[v2-sregTM] vanadium germanide (VGe₂) in I4/mmm: electronic DOS in a window of about ±0.4 eV centered on the Fermi energy = 0.475 states/eV per atom
[DFT (r2SCAN)] ZrPd₆Zn intermetallic in P4/mmm, neutral V_Pd defect (site 2 of 2), 32-atom cell: electronic DOS in a window of about ±0.4 eV centered on the Fermi energy = 0.527 states/eV per atom
[DFT (PBEsol)] cobalt platinum germanide (CoPtGe₂) in P2₁/m, Ru_Co defect, 1 in 8: electronic DOS in a window of about ±0.4 eV centered on the Fermi energy = 0.356 states/eV per atom
[hybrid DFT (HSE06)] Mg₃Hf₃Zr intermetallic in P6₃/m, neutral V_Hf defect, 28-atom cell: electronic DOS in a window of about ±0.4 eV centered on the Fermi energy = 0.655 states/eV per atom
[DFT (PBEsol)] ScInSe2 in R3m, Sb substituting for Se (site 1 of 2), 1 in 26: electronic DOS in a window of about ±0.4 eV centered on the Fermi energy = 0.119 states/eV per atom
[DFT (PBEsol)] Cd₅SSe₄ in I4/m: electronic DOS in a window of about ±0.4 eV centered on the Fermi energy = 0.308 states/eV per atom
[DFT (LDA)] D024 TiNi₃: electronic DOS in a window of about ±0.4 eV centered on the Fermi energy = 0.307 states/eV per atom
[DFT (r2SCAN)] ThCr2Si2-type BaRu₂As₂: electronic DOS in a window of about ±0.4 eV centered on the Fermi energy = 0.361 states/eV per atom
[DFT (r2SCAN)] Pd4AuIn3 in P4/mmm, neutral In vacancy (site 3 of 3), 32-atom cell: electronic DOS in a window of about ±0.4 eV centered on the Fermi energy = 0.370 states/eV per atom
[DFT (PBEsol)] gold zinc germanide (Au₅Zn₄Ge) in P4/mmm, neutral Au_Zn defect (next to 8 Au, 1 Ge and 5 Zn), 40-atom cell: electronic DOS in a window of about ±0.4 eV centered on the Fermi energy = 0.242 states/eV per atom
[r2SCAN+D3(BJ)-ATM] silver indium tin antimonide (Ag₁₀In₃SnSb₂) in Pm, neutral V_Ag defect (site 1 of 10), 32-atom cell: electronic DOS in a window of about ±0.4 eV centered on the Fermi energy = 0.311 states/eV per atom
[DFT (LDA)] Ni2Rh2Pd in Immm: electronic DOS in a window of about ±0.4 eV centered on the Fermi energy = 1.777 states/eV per atom, DOS spin polarization near EF = -3.21 %, largest atomic spin magnetic moment = 0.111 μ_B
[SCAN+rVV10] Y₃Ru₃Ga₈ intermetallic in C2/m: electronic DOS in a window of about ±0.4 eV centered on the Fermi energy = 0.492 states/eV per atom
[DFT (PBEsol)] InB₄Sb₅ in Cm, neutral V_B defect (site 2 of 2), 30-atom cell: electronic DOS in a window of about ±0.4 eV centered on the Fermi energy = 0.204 states/eV per atom
[HSE03] zirconium titanium telluride (Zr₂TiTe₆), atomically thin sheet (remark: doubtful): electronic DOS in a window of about ±0.4 eV centered on the Fermi energy = 0.220 states/eV per atom
[SCAN] gamma′-Ni₃Al: electronic DOS in a window of about ±0.4 eV centered on the Fermi energy = 0.587 states/eV per atom, DOS spin polarization near EF = -48.28 %, largest atomic spin magnetic moment = 0.335 μ_B; vs measured: ordered moment 0.075 μB (cubic Cu3Au type (L1_2), for Ni, magnetisation)